With hybrid DFT (HSE06), we obtain for the (110) surface of tetragonal In1 La3 Mg2 (P4/mmm) (11.0 Å film) a work function of 3.2 eV.
Calculations on a Ni substitutional on Al in cubic Al2 C1 Mo3 (P4132) (1 in 8) with DFT (r2SCAN) yield a density of states within about 0.4 eV of the Fermi level of 0.580 states/eV per atom.
With MS-PBEl, we obtain for PbFCl-type CeOCl (P4/nmm) a largest spin moment on one atom of 0.917 μB.
Calculations on monoclinic Ba1 Pb1 S4 Sr1 (P21/m) with M11 yield an onset of strong absorption (10 per μm) of 6.729 eV, a reflectance at 589 nm of 9.834 %, a refractive index at 589 nm of 1.914, an extinction coefficient at 589 nm of 0.000, a refractive index at 193 nm of 2.345 and an extinction coefficient at 193 nm of 0.000.
Calculations on tetragonal B1 Ca1 Ru1 (P4/nmm) with PET-OMat-S (machine-learned potential) yield an elastic constant C44 of 26.81 GPa and a Poisson's ratio (Hill average) of 0.131.
With DFT-PBEsol, we obtain for monoclinic Cu4 Mn1 Se3 Te1 (Cm) a magnetic moment of 0.3 μB/atom.
With DFT (r2SCAN), we obtain for the (100) surface of orthorhombic B2 Ir1 (Pmmn) (4.7 Å film) a work function of 5.8 eV.
With HSE12s, we obtain for Ti5Ru4Ga (P4/mmm) a density of states within about 0.4 eV of the Fermi level of 0.345 states/eV per atom.
Calculations on a (110)-cut slab of Ga1 N1 (about 8 Å thick) with DFT-PBEsol yield a work function of 4.7 eV.
Calculations on a Hf substitutional on Y (next to 12 Si) in hexagonal Pt1 Si3 Y2 (P6/mmm) (1 in 8) with DFT (r2SCAN) yield a density of states within about 0.4 eV of the Fermi level of 0.291 states/eV per atom.
Calculations on KSeO4 (P-1) with DFT-PBEsol yield an electron effective mass of 1.39 m_e.
Calculations on a Sb substitutional on In in 3R-AgInO2 (1 in 7) with hybrid DFT (HSE06) yield a calculated widest gap near the Fermi level of 1.280 eV and a calculated gap between filled and empty levels of 1.280 eV. In the lab, AgInO2 (R-3m) shows an optical gap of 2.1 eV (from a Tauc plot, at an unstated temperature, by diffuse reflectance, on a powder).